GeNiZn (space group No. 216) by r2SCAN, for the best-conducting or the mean polarisation (remark: above a zero of ε1 at 2.38 eV that is too damped to count) → lowest plasmon energy (best-conducting or mean polarization) 16.42 eV
Nb3Rh4Pd2B6 (space group P1) by a learned potential, which relaxed it where DFT didn't → average atomic volume at the MLIP-relaxed geometry 11.24 Å^3/atom, ΔE_f (MLIP-only relaxation) -0.512 eV per atom, distance to the convex hull for the structure optimised solely with a machine-learnt potential 67 meV atom⁻¹
Nb2TcH (space group I4/mcm) by r2SCAN → volume 13.7 Å^3/atom
ScI3 (space group R-3) by vdW-DF-cx → heat of formation -1.27 eV per atom [experiment: formation enthalpy -1.43 eV/atom (FeCl3 type, 298 K)]
Ca2LiN2Pt (space group No. 47) by r2SCAN → resistivity ρ at 300 K 3.9 μΩ cm
Au2CaO4 (space group No. 88) by r2SCAN → incompressibility 114 GPa
ISbSe (space group No. 62) by r2SCAN+rVV10 → volume 32.0 Å^3/atom [experiment: volume 31.15 Å³/atom (diffraction)]
Be4MoRe (space group No. 216) by anisotropic Eliashberg theory in PBEsol → T_c obtained by solving the anisotropic Eliashberg equations 0.0 K